Computed values

Calculations on substitutional carbon on the nitrogen site in HfZrN (space group Pmn2_1, no. 31) (12.5% C) with GGA-PBE yield a cell length a of 3.296 Å, a unit cell dimension b of 5.404 Å, a cell length c of 5.389 Å, a mean distance between the dopant and its 6 nearest neighbours of 2.281 Å and an atomic volume change ΔΩ/Ω0 of 0.687 %.

Calculations on Ta2NbN3 (space group P-6, no. 174) with GGA-PBE yield a cell length a of 5.236 Å and a cell length c of 2.921 Å.

With r²SCAN, we obtain for substitutional magnesium on the indium site (site 2 of 3) in InAlPAs (space group Pm, no. 6) (1 in 6) a cell length a of 7.086 Å, a unit cell dimension b of 4.027 Å, a cell length c of 10.08 Å, a mean distance between the dopant and its 4 nearest neighbours of 2.521 Å and an atomic volume change ΔΩ/Ω0 of -0.786 %.

Calculations on ilmenite-type LiAsO3 with DFT-LDA yield a cell length a of 4.822 Å, a cell length c of 13.90 Å, a volumetric mass density of 4.622 g/cc, a nearest-neighbor distance averaged over all atoms of 1.860 Å and a shortest interatomic distance d_min of 1.833 Å. In the lab, it shows a = 4.808, c = 14.21 Å (diffraction). In the lab, LiAsO3 (C2/c) shows a density of 3.66 g/cm³ (single crystal, pycnometry).

With DFT-LDA, we obtain for substitutional vanadium on the sulfur site in thenardite (Na2SO4) (space group Fddd, no. 70) (16.7% V) a cell length a of 5.849 Å, a unit cell dimension b of 9.596 Å, a cell length c of 12.14 Å, a mean distance between the dopant and its 4 nearest neighbours of 1.698 Å and an atomic volume change ΔΩ/Ω0 of 2.067 %.

Calculations on TiSi2O6 (space group C222) with DFT-LDA yield a cell length a of 5.111 Å, a unit cell dimension b of 9.349 Å and a cell length c of 5.784 Å.

Calculations on substitutional sulfur on the nitrogen site (site 2 of 4) in MgZnSi2N4 (space group P2_1, no. 4) (1 in 16) with GGA-PBE yield a cell length a of 5.409 Å, a unit cell dimension b of 5.137 Å, a cell length c of 6.474 Å, a mean distance between the dopant and its 2 nearest neighbours of 2.220 Å and an atomic volume change ΔΩ/Ω0 of 5.053 %.

Calculations on As substituting for S in K2S (space group Fm-3m) (1 in 8) with GGA-PBE yield a cell length a of 7.526 Å, a mean distance between the dopant and its 8 nearest neighbours of 3.357 Å and an atomic volume change ΔΩ/Ω0 of 2.659 %.

With GGA-PBE, we obtain for Ge a cell length a of 5.767 Å, a volumetric mass density of 5.029 g/cc, a nearest-neighbor distance averaged over all atoms of 2.497 Å and an avg. distance from Ge to its 4 NNs of 2.497 Å. In the lab, Ge (Fd-3m) shows a = 5.65 Å (single crystal, 300 K) and a density of 5.32 g/cm³ (fcc, 293 K).

With r²SCAN, we obtain for S substituting for P (site 3 of 3) in B6P5N (space group Cm) (20% S) a cell length a of 5.315 Å, a unit cell dimension b of 9.255 Å, a cell length c of 5.376 Å, a mean distance between the dopant and its 4 nearest neighbours of 2.017 Å and an atomic volume change ΔΩ/Ω0 of 0.308 %.

With GGA-PBEsol, we obtain for WMoN (space group I4_1md, no. 109) a cell length a of 4.238 Å, a cell length c of 7.920 Å, a volumetric mass density of 13.72 g/cc, a nearest-neighbor distance averaged over all atoms of 2.088 Å and a shortest interatomic distance d_min of 2.087 Å.

Calculations on LaCrO3 (space group Pnma, no. 62) with DFT-LDA (remark: not the ground state) yield a cell length a of 5.407 Å, a unit cell dimension b of 7.657 Å and a cell length c of 5.439 Å. As measured, it has a = 3.874 Å (perovskite, on the paper's own axes).

Calculations on SnSi5 (space group I-4m2) with GGA-PBEsol yield a cell length a of 3.962 Å, a cell length c of 16.93 Å, a volumetric mass density of 3.240 g/cc, a nearest-neighbor distance averaged over all atoms of 2.404 Å and an avg. distance from Sn to its 4 NNs of 2.545 Å.

Calculations on substitutional lithium on the sodium site in NaMo3Se3 (space group P6_3/m, no. 176) (1 in 4) with GGA-PBE yield a cell length a of 8.863 Å, a cell length c of 4.506 Å, a mean distance between the dopant and its 12 nearest neighbours of 3.449 Å and an atomic volume change ΔΩ/Ω0 of 0.297 %.

Calculations on normal spinel Mg2SnO4 (space group Fd-3m, no. 227) with GGA-PBEsol yield a cell length a of 8.580 Å. In experiments on it, a = 8.639 Å (spinel).

Calculations on SrIn2Al2 (space group Imm2, no. 44) with GGA-PBE yield a cell length a of 4.629 Å, a unit cell dimension b of 4.787 Å, a cell length c of 11.68 Å, a volumetric mass density of 4.763 g/cc, a nearest-neighbor distance averaged over all atoms of 2.901 Å and a shortest interatomic distance d_min of 2.692 Å.

With GGA-PBE, we obtain for substitutional iron on the ruthenium site in RuRhAgAl (space group F-43m, no. 216) (1 in 8) a cell length a of 6.181 Å, a mean distance between the dopant and its 8 nearest neighbours of 2.682 Å and an atomic volume change ΔΩ/Ω0 of -0.101 %.

With GGA-PBE, we obtain for Ni substituting for Ti in BaSrTi2O6 (space group I4mm) (1 in 6) a cell length a of 5.593 Å, a cell length c of 7.995 Å, a mean distance between the dopant and its 5 nearest neighbours of 1.946 Å and an atomic volume change ΔΩ/Ω0 of -2.439 %.

Calculations on substitutional calcium on the potassium site in orthorhombic KCNS (25% Ca) with r²SCAN yield a cell length a of 6.547 Å, a unit cell dimension b of 6.443 Å, a cell length c of 7.329 Å, a mean distance between the dopant and its 4 nearest neighbours of 2.525 Å and an atomic volume change ΔΩ/Ω0 of -7.543 %.

Calculations on Sb substituting for Si (site 2 of 2) in alpha-Si3N4 (space group P31c) (1 in 12) with GGA-PBEsol yield a cell length a of 7.958 Å, a cell length c of 5.656 Å, a mean distance between the dopant and its 4 nearest neighbours of 2.033 Å and an atomic volume change ΔΩ/Ω0 of 4.785 %.

Calculations on In3Sb3SeTe8 (space group Cm, no. 8) with PBE+D3(BJ) yield a cell length a of 21.82 Å, a unit cell dimension b of 4.261 Å, a cell length c of 11.02 Å, a volumetric mass density of 6.610 g/cc, a nearest-neighbor distance averaged over all atoms of 2.930 Å and a conventional unit cell angle β of 117.5 degrees.

With GGA-PBEsol, we obtain for substitutional manganese on the copper site (site 1 of 2) in kesterite Cu2ZnSnSe4 (under +2.4% of biaxial strain in the (001) plane, 1 in 8) a cell length a of 5.802 Å, a cell length c of 11.09 Å, a mean distance between the dopant and its 4 nearest neighbours of 2.486 Å and an atomic volume change ΔΩ/Ω0 of 1.127 %.

With GGA-PBEsol, we obtain for Mg substituting for Ti in Ti2PbC (space group P63/mmc) (1 in 16) a cell length a of 3.194 Å, a cell length c of 13.89 Å, a mean distance between the dopant and its 3 nearest neighbours of 2.233 Å and an atomic volume change ΔΩ/Ω0 of 0.838 %.

With r²SCAN, we obtain for Ga substituting for Si (next to 4 Si) in Si3Ge (space group P-4m2) (1 in 24) a cell length a of 3.889 Å, a cell length c of 5.494 Å, a mean distance between the dopant and its 4 nearest neighbours of 2.390 Å and an atomic volume change ΔΩ/Ω0 of 0.445 %.

With GGA-PBE, we obtain for substitutional lutetium on the barium site in BaPbZr2O6 (space group Pmm2, no. 25) (1 in 4) a cell length a of 4.226 Å, a unit cell dimension b of 8.458 Å, a cell length c of 4.205 Å, a mean distance between the dopant and its 12 nearest neighbours of 2.856 Å and an atomic volume change ΔΩ/Ω0 of -0.627 %.

Calculations on Pt7Au (space group Fm-3m, no. 225) with GGA-PBEsol yield a cell length a of 7.875 Å.

Calculations on Nb with r²SCAN yield a cell length a of 3.303 Å. Measurements on it find a = 3.3 Å (body-centred cubic, 300 K, X-ray diffraction).

Calculations on FeCo2Pd (space group P4mm, no. 99) with GGA-PBE yield a cell length a of 2.636 Å, a cell length c of 7.119 Å, a volumetric mass density of 9.407 g/cc, a nearest-neighbor distance averaged over all atoms of 2.502 Å and a shortest interatomic distance d_min of 2.424 Å.

With GGA-PBE, we obtain for YNbO4 (space group P21) a cell length a of 5.243 Å, a unit cell dimension b of 5.221 Å, a cell length c of 5.427 Å, a volumetric mass density of 5.553 g/cc, a nearest-neighbor distance averaged over all atoms of 2.018 Å and a conventional unit cell angle β of 98.30 degrees. As measured, YNbO4 (C2/c) has a density of 5.52 g/cm³.

With GGA-PBEsol, we obtain for substitutional silicon on the phosphorus site (site 2 of 2) in In3P2As (space group P3m1, no. 156) (1 in 8) a cell length a of 4.201 Å, a cell length c of 10.36 Å, a mean distance between the dopant and its 4 nearest neighbours of 2.557 Å and an atomic volume change ΔΩ/Ω0 of 0.543 %.

With PBE+D3(BJ), we obtain for substitutional aluminum on the gallium site (site 1 of 4) in Ga4Se3S (space group P3m1, no. 156) (1 in 16) a cell length a of 3.738 Å, a cell length c of 15.76 Å, a mean distance between the dopant and its 4 nearest neighbours of 2.444 Å and an atomic volume change ΔΩ/Ω0 of -0.002 %.

Calculations on substitutional tin on the gallium site in Y2ScGaN4 (space group R3m, no. 160) (1 in 4) with GGA-PBEsol yield a cell length a of 3.285 Å, a cell length c of 31.84 Å, a mean distance between the dopant and its 6 nearest neighbours of 2.246 Å and an atomic volume change ΔΩ/Ω0 of 1.113 %.